Computed values

According to HSE06, the HgIn<sub>6</sub>Te<sub>4</sub>(110) surface in P-1 (8.1 Å thick) has a calculated smallest direct gap of 0.962 eV.
At the LDA level, a bismuth substitutional on antimony in AsSb<sub>3</sub>Zr<sub>5</sub> in P6<sub>3</sub>/mcm (1 of 12 replaced) shows a density of states within about 0.4 eV of the Fermi level of 0.575 states/eV per atom.
According to HSE06, a neutral carbon vacancy in CZr<sub>2</sub> in P-3m1 (supercell size: 27 atoms) has a density of states within about 0.4 eV of the Fermi level of 0.585 states/eV per atom.
According to LDA, the CuMgPd<sub>2</sub>(110) surface in Fm-3m (10.7 Å thick) (remark: doubtful: it includes the strain energy of another functional's geometry) has a surface energy of 1.62 J/m2.
According to vdW-DF3-opt2, BeCu<sub>4</sub>Ge<sub>2</sub>Se<sub>6</sub>Te<sub>2</sub>Zn in Pm (remark: doubtful: it includes the strain energy of another functional's geometry) has an energy of mixing from Cu2ZnGeSe3Te and Cu2BeGeSe3Te in the Cm structure of 4.544 meV/atom.
At the r²SCAN+D3(BJ) level, an ultrathin sheet of S<sub>8</sub>SnTaW<sub>2</sub> in Cm (2-layer) shows a work function of 5.97 eV.
At the PBEsol level, Cu substituting for Ni in YbNiSb in F-43m (1 in 8) (remark: doubtful) shows a substitution energy of -0.04 eV.
According to r²SCANh, a gold substitutional on indium in beta-InSe (1 of 16 replaced) has a calculated widest gap near the Fermi level of 0.557 eV and a calculated gap between filled and empty levels of 0.438 eV. Experimentally, undoped InSe (P63/mmc) has a band gap of 1.27 eV (300 K, optical absorption).
At the r2SCAN level, a gallium substitutional on germanium (3-fold site) in Ge<sub>2</sub>N<sub>4</sub>Zr in R3m (1 of 8 replaced) shows a net spin moment of the cell of 0.993 μB and a largest spin moment on one atom of 0.070 μB.
According to M06-SX, the neutral zinc self-interstitial in Bi<sub>2</sub>Ra<sub>2</sub>Zn in C2/c (supercell size: 30 atoms) has a calculated widest gap near the Fermi level of 0.230 eV and a calculated gap between filled and empty levels of 0.230 eV.
According to r²SCAN+SOC, a magnesium substitutional on lead in Pb<sub>3</sub>SbZr<sub>5</sub> in P6<sub>3</sub>/mcm (1 of 12 replaced) (remark: doubtful: it includes the strain energy of another functional's geometry) has a substitution energy of 1.43 eV.
At the HSE06 level, neutral xenon in an interstitial position in In<sub>2</sub>RhY<sub>6</sub> in P-62m (supercell size: 27 atoms, reference: pure elements) (remark: doubtful: it includes the strain energy of another functional's geometry) shows a formation energy of 4.32 eV.